{"compound": "K3(CO3)F", "space_group": "R-3c", "method": "DFT-r2SCAN", "average volume per atom [A^3/atom]": 16.0, "measured": "volume = 16.27 Å³/atom (diffraction)"}
{"compound": "LaBiSe", "space_group": "I4/mmm", "method": "r2SCAN+rVV10", "E_f [eV/atom]": -1.66}